Calculated properties

Q: What does HSE06 give for Cd3Zn4Se7 in R3m (+1% biaxial strain in the (0001) plane)?
A: The lowest optical phonon at the zone centre (negative if imaginary) is 22.91 cm⁻¹.

Q: What does LAK give for Ru4Ni3PdP4 in P-43m (remark: doubtful)?
A: The density of states within about 0.4 eV of the Fermi level is 0.503 states/eV per atom.

Q: What does HSE06 give for Rh8CoNi in P2/m (remark: doubtful)?
A: The volume is 13.3 Å³ per atom.

Task: estimate the HSE06+D3(BJ) result for InPS3 in Cmc21 (remark: without LO-TO splitting).
Answer: highest zone-center phonon 460 cm⁻¹

Task: estimate the TPSS result for Y2Pt2Zn in Immm (remark: doubtful: it includes the strain energy of another functional's geometry).
Answer: formation energy -1.00 eV per atom

Q: What does PBEsol give for CuAl2Se3Br in Cm (remark: doubtful)?
A: The static dielectric constant is 8.3.

Q: What does r²SCAN give for Rh3Cu in P4/mmm?
A: The density of states within about 0.2 eV of the Fermi level is 0.988 states/eV per atom, the mean Fermi velocity is 3.991 10⁵ m/s, the Drude plasma energy (mean over directions) is 6.498 eV, the Drude plasma energy (in the basal plane) is 6.887 eV, the Drude plasma energy (along c) is 5.639 eV and the resistivity times mean free path, ρλ (mean over directions) is 6.296 10⁻¹⁶ Ω m².

Q: What does PBEsol give for RbCdAsF6 in P312?
A: The lowest optical phonon at the zone centre (negative if imaginary) is -46.05 cm⁻¹, the mean electronic relative permittivity is 2.365, the long-wavelength refractive index (mean over directions) is 1.538 and the birefringence (extraordinary less ordinary index) is -0.131.

Q: What does PBEsol give for MgLaRhSi2 in I-4m2?
A: The formation energy is -0.76 eV per atom.

Task: estimate the PBEsol result for chalcopyrite zinc tin diarsenide in I-42d (biaxial ε∥ = -1%, (001) plane).
Answer: lowest optical phonon at the zone centre (negative if imaginary) 58.23 cm⁻¹

Task: estimate the PET-OMat-S (machine-learned potential) result for TiFeIrIn in F-43m (remark: without LO-TO splitting).
Answer: highest zone-center phonon 211 cm⁻¹

Task: estimate the PBEsol result for RbYTe2 in R-3m.
Answer: lowest optical phonon at the zone centre (negative if imaginary) 66.62 cm⁻¹, mean electronic relative permittivity 6.809, long-wavelength refractive index (mean over directions) 2.609 and birefringence (extraordinary less ordinary index) -0.442

Q: What does r²SCAN give for NaAlGeO4 in I-4?
A: The static dielectric constant is 5.7.

Task: estimate the SOGGA result for scheelite lanthanum orthoniobate.
Answer: calculated smallest direct gap 4.246 eV
In experiments on LaNbO4 (monoclinic fergusonite, C2/c), the band gap is 4.35 eV (powder, UV-vis diffuse reflectance).

Task: estimate the r2SCAN+rVV10 result for CoTeI in Pmmn (+0.8% uniaxial strain along [100]).
Answer: volume 26.3 Å³ per atom

Task: estimate the r²SCAN result for CuSc3As2Te2 in P-4m2.
Answer: lowest optical phonon at the zone centre (negative if imaginary) 33.76 cm⁻¹